DFT results

tetradymite-type Sb₂SeTe₂ (space group R3̄m), bromine on the tellurium site (Br(Te)), 1 of 14 replaced by r2SCAN+D3(BJ)-ATM => calculated widest band gap in the vicinity of the Fermi level 0.283 eV, calculated energy gap between occupied and unoccupied states 0.000 eV; vs lab value: undoped Sb2SeTe2 (R-3m): band gap = 0.34 eV (296 K, optical transmission)
monoclinic Al1 As3 In5 Sb3 (space group Pm), cadmium on the indium site (Cd(In)) (site 4 of 5), 1 of 10 replaced by N12 => ΔE_sub 0.6 eV
rhombohedral ordered Hf₀.₅Ti₀.₅Ni (space group R3̄m) by DFT-PBEsol => V/N 15 Å3/atom
monoclinic Co2 Ni2 Ru3 (space group Cm), (010) slab, thickness t = 6.4 Å by HISS (remark: doubtful: the run may have ended in a false, metastable or unconverged electronic or spin state) => density of states N(E) averaged over approximately E_F ± 0.2 eV 0.263 states/eV per atom, DOS spin polarization near E_F -4.47 %, largest on-site spin moment 2.458 Bohr magnetons
orthorhombic Pb3 Se1 Te2 (space group Pmmn), (100) slab, thickness t = 6.7 Å by DFT-r2SCAN => E_vac − E_CBM 4.5 eV
cubic Rh1 Zn7 (space group Fm3̄m), neutral zinc vacancy (V(Zn)) (next to 2 Rh and 10 Zn), 32 atoms/cell by HISS => density of states N(E) averaged over approximately E_F ± 0.4 eV 0.284 states/eV per atom
cubic Li2 Na1 Sb1 (space group Fm3̄m), (110) slab, thickness t = 16.7 Å by DFT-PBEsol => ionization energy 3.7 eV
monoclinic Nd1 S6 Y3 (space group P2₁/m), (100) slab, thickness t = 10.3 Å by DFT-HSE06 => ionization energy 5.7 eV